At the DFT-PBEsol level, Ca2Pb (Fm-3m) shows a bulk modulus K of 31 GPa.
According to PET-OMAD-S (machine-learned potential), L12 Pt3In has a bulk modulus K of 203 GPa.
According to PET-OMAD-S (machine-learned potential), Pt4Te3S (I-42m, tetragonal) has a bulk modulus K of 91 GPa.
In experiments on GeTe (R3m) at ambient pressure, the bulk modulus is 36.7 GPa (resonant ultrasound spectroscopy at room temperature). According to DFT-PBEsol, α-germanium monotelluride (R3m, rhombohedral) (under an applied pressure of 0.5 GPa) has a bulk modulus K of 47 GPa.
At the r2SCAN+rVV10 level, KTaS3 (Pm-3m, cubic) shows a bulk modulus K of 92 GPa.
At the DFT-PBEsol level, CuAu-ordered GaAlN2 (+0.5% (001) biaxial strain) shows a bulk modulus K of 192 GPa.
Experiment gives Hf (hcp, P63/mmc) a bulk modulus of 109 GPa. According to DFT-PBEsol, hafnium (Fm-3m, cubic) has a bulk modulus K of 109 GPa.
According to PET-OMAD-S (machine-learned potential), YLu3Ni4Sb4 (P-43m, cubic) has a bulk modulus K of 105 GPa.
When CuI (F-43m) is measured, the bulk modulus is 35.5 GPa. According to GFN1-xTB (tight binding), γ-CuI (F-43m) has a bulk modulus K of 53 GPa.
At the PET-OMAD-S (machine-learned potential) level, GeSi5 (I-4m2, tetragonal) shows a bulk modulus K of 84 GPa.
At the DFT-PBEsol level, Li2CuPb (F-43m, cubic) (same cell size and shape as Li2CuSn) shows a bulk modulus K of 69 GPa.
At the DFT-PBEsol level, MoIrCo2 (P4/mmm, tetragonal) shows a bulk modulus K of 311 GPa.
At the PET-OMAD-S (machine-learned potential) level, GaAl2PSb2 (Cm) shows a bulk modulus K of 59 GPa.
According to PET-OMAD-S (machine-learned potential), CsRbH2 (P4/mmm, tetragonal) has a bulk modulus K of 13 GPa.
According to DFT-PBE, Y2MgB6 (R-3m, rhombohedral) has a bulk modulus K of 157 GPa.
According to PET-OMAD-S (machine-learned potential), In4P3Sb (P-43m, cubic) has a bulk modulus K of 57 GPa.
When BaF2 (Fm-3m) is measured, the bulk modulus is 58.4 GPa (298 K, adiabatic, from single-crystal elastic constants, ultrasonic). According to DFT-PBEsol, fluorite-type barium fluoride has a bulk modulus K of 63 GPa.
According to PET-OMAD-S (machine-learned potential), CsRbF2 (P4/mmm, tetragonal) has a bulk modulus K of 26 GPa.
In the lab, AlSb (F-43m) shows a bulk modulus of 58.2 GPa (zincblende). At the DFT-PBEsol level, AlSb (F-43m) shows a bulk modulus K of 54 GPa.
In experiments on MgAg (Pm-3m), the bulk modulus is 66.2 GPa (beta', single crystal, 250 K, from single-crystal elastic constants). According to DFT-PBEsol, B2 MgAg (Pm-3m, cubic) has a bulk modulus K of 72 GPa.
Experimentally, W (Im-3m) has a bulk modulus of 308 GPa (bcc). According to DFT (LDA), tungsten has a bulk modulus K of 341 GPa.
At the DFT-PBEsol level, BaPb3Se4 (Pm-3m, cubic) shows a bulk modulus K of 49 GPa.
According to PET-OMAD-S (machine-learned potential), Rb4Br3F (Pm-3m, cubic) has a bulk modulus K of 15 GPa.
At the PET-OMAD-S (machine-learned potential) level, YPd2Si2 (I4/mmm) shows a bulk modulus K of 134 GPa.